DFT results

intermetallic HfAg2In (F-43m, no. 216) by DFT-PBEsol => formation energy -0.02 eV/atom
Ag2Te (P212121) by DFT-r2SCAN => formation energy -0.09 eV/atom; vs experiment: Ag2Te (P21/c): formation enthalpy -37.3 kJ/mol
KLiMg2As2 (P4mm) by PBEsol+D3 => formation energy -0.67 eV/atom
SrPtMg2Si (strontium platinum magnesium silicide) (I4mm, no. 107) by DFT-r2SCAN => formation energy -0.65 eV/atom
Na2SrI4 (sodium strontium iodide) (C2/m, no. 12) by DFT-r2SCAN => formation energy -1.79 eV/atom
Rb2ZrClI2Br3 (Fmm2, no. 42) by DFT (LDA) => formation energy -1.83 eV/atom
Hf4AlPC2 (P-6m2, no. 187) by AM05 => formation energy -0.93 eV/atom
CsK2Rb2F5 (cesium potassium rubidium fluoride) (C2/m, no. 12) by PBEsol+D3(BJ) => formation energy -3.04 eV/atom
intermetallic SrMgZnAl2 (Imm2, no. 44) by DFT-r2SCAN => formation energy -0.25 eV/atom
SrOsIrSe6 (strontium osmium iridium selenide) (P312, no. 149) by DFT-r2SCAN (remark: doubtful: it relaxed to a cell whose proportions differ from the given one's by over 8%) => formation energy -0.49 eV/atom
TaTiCN (P-6m2) by SevenNet-0 (machine-learned potential) => formation energy -0.84 eV/atom
intermetallic V5Co (P4/mmm, no. 123) by DFT-HSE06 => formation energy 0.02 eV/atom
intermetallic BaCuSn3 (I4mm, no. 107) by DFT (LDA) (remark: doubtful: it includes the strain energy of another functional's geometry) => formation energy -0.44 eV/atom
SrAuH3 (strontium gold hydride) (R3m, no. 160) by RPA@r²SCAN => formation energy -0.29 eV/atom
Nb3C2 (R-3c) by r²SCAN+SOC => formation energy -0.66 eV/atom
Pd6CuAu2Zn3 (Cmmm) by AM05 (remark: doubtful: it includes the strain energy of another functional's geometry) => formation energy -0.36 eV/atom